[SevenNet-l3i5 (machine-learned potential)] GeMgO₂ (space group #129) (remark: doubtful: it includes the strain energy of another functional's geometry): E_f = -1.59 eV atom⁻¹
[PET-OMat-S (machine-learned potential)] BiGeSb₃Te₇ (space group #156) (remark: doubtful: it includes the strain energy of another functional's geometry): E_f = -0.14 eV atom⁻¹
[AM05] hafnium zirconium nitride Hf₂Zr₂N₃ (space group #160) (remark: doubtful: it includes the strain energy of another functional's geometry): E_f = -1.75 eV atom⁻¹
[r²SCAN+D4] BiSbSeTe₂ (space group #160) (remark: doubtful: it includes the strain energy of another functional's geometry): E_f = -0.26 eV atom⁻¹
[DFT-PBEsol] In5AlAs6 (space group P-4m2): E_f = -0.23 eV atom⁻¹
[DFT-PBEsol] Na3AuO (space group Pm-3m): E_f = -0.76 eV atom⁻¹
[PET-OMat-S (machine-learned potential)] Ag4CuInSn2 (space group Pm): E_f = 0.02 eV atom⁻¹
[SevenNet-0 (machine-learned potential)] As₂Ga₃P (space group #44): E_f = -0.38 eV atom⁻¹
[optB86b-vdW] Cr-Fe-Ni-Zn compound CrFeNiZn (space group #99): E_f = 0.25 eV atom⁻¹
[WC] TiW2N3 (space group I4/mmm) (remark: doubtful: it includes the strain energy of another functional's geometry): E_f = -0.60 eV atom⁻¹
[DFT-r2SCAN] ordered Ga₀.₅Al₁.₅O₃ (space group #148), R3̄ ordering, 50% unlike pairs (remark: doubtful: it includes the strain energy of another functional's geometry): E_f = -3.05 eV atom⁻¹
[DFT (LDA)] cobalt monoaluminide (space group #194), FM state: E_f = -0.27 eV atom⁻¹ [lab value: CoAl (Pm-3m): formation enthalpy = -110 kJ/mol, or -0.56 eV/atom (thermochemical measurement)]